First-principles data

GaAlO₃, Sn substitutional on Ga (Sn_Ga) in a sheet, substituted fraction x = 1/7
functional: PBEsol
cell parameter a: 3.002 Å
out-of-plane distance between the outermost atoms: 4.543 Å
avg. dopant–NN distance (4 neighbors): 2.042 Å
relative variation of the area per atom: 1.925 %

MgCdSn2O6 (space group R3)
functional: PBE
cell parameter a: 5.455 Å
cell length c: 14.64 Å

BaAl₂TiO₆ (space group R3̄, rhombohedral), Ge substitutional on Al (Ge_Al), substituted fraction x = 1/8
functional: PBE
cell parameter a: 5.054 Å
cell length c: 19.02 Å
avg. dopant–NN distance (6 neighbors): 1.954 Å
relative change in mean atomic volume: 1.125 %

GaAl₄As₃Sb₂ (space group Cm, monoclinic)
functional: PBE
cell parameter a: 7.262 Å
b-axis length: 4.193 Å
cell length c: 17.32 Å

WMo₃S₈ (space group Pmm2, orthorhombic), Br substitutional on S (Br_S) (site 4 of 4), substituted fraction x = 1/16
functional: r²SCAN+D3(BJ)
cell parameter a: 3.182 Å
b-axis length: 12.43 Å
cell length c: 5.510 Å
avg. dopant–NN distance (3 neighbors): 2.648 Å
relative change in mean atomic volume: 1.481 %

NbMoS₄ (space group P3̄m1, trigonal), As substitutional on S (As_S) (site 4 of 4), doped with 12.5% arsenic
functional: r²SCAN+D3(BJ)
cell parameter a: 3.259 Å
cell length c: 24.43 Å
avg. dopant–NN distance (3 neighbors): 2.582 Å
relative change in mean atomic volume: 0.599 %

Sb2S3 (space group R-3m), As substituting for S (3-fold site), 1 in 21
functional: rev-vdW-DF2
cell parameter a: 3.913 Å
cell length c: 27.37 Å
avg. dopant–NN distance (3 neighbors): 2.767 Å
relative change in mean atomic volume: -0.442 %

ε-In₂S₃
functional: PBE
cell parameter a: 6.650 Å
cell length c: 17.86 Å
measured: a = 6.561, c = 17.57 Å (diffraction)

Cd₂Mn₃Te₅ (space group Cm, monoclinic), Cr substitutional on Mn (Cr_Mn) (site 3 of 3), substituted fraction x = 1/9
functional: PBEsol
remark: not the ground state
cell parameter a: 7.792 Å
b-axis length: 4.501 Å
cell length c: 18.28 Å
avg. dopant–NN distance (4 neighbors): 2.707 Å
relative change in mean atomic volume: -0.590 %

ZrTiH2 (space group Pmmm), Hf substituting for Ti, 1 in 8
functional: PBEsol
cell parameter a: 3.044 Å
b-axis length: 3.112 Å
cell length c: 4.793 Å
avg. dopant–NN distance (4 neighbors): 1.977 Å
relative change in mean atomic volume: 1.358 %

PtSTe (space group P3̄m1, trigonal), Cl substitutional on Te (Cl_Te), substituted fraction x = 1/8
functional: r²SCAN+D3(BJ)
cell parameter a: 3.759 Å
cell length c: 10.46 Å
avg. dopant–NN distance (3 neighbors): 2.637 Å
relative change in mean atomic volume: 2.219 %

MnS (space group Fm-3m), Cr substituting for Mn, 1 in 16
functional: PBEsol
remark: not the ground state
cell parameter a: 4.955 Å
avg. dopant–NN distance (6 neighbors): 2.430 Å
relative change in mean atomic volume: 0.351 %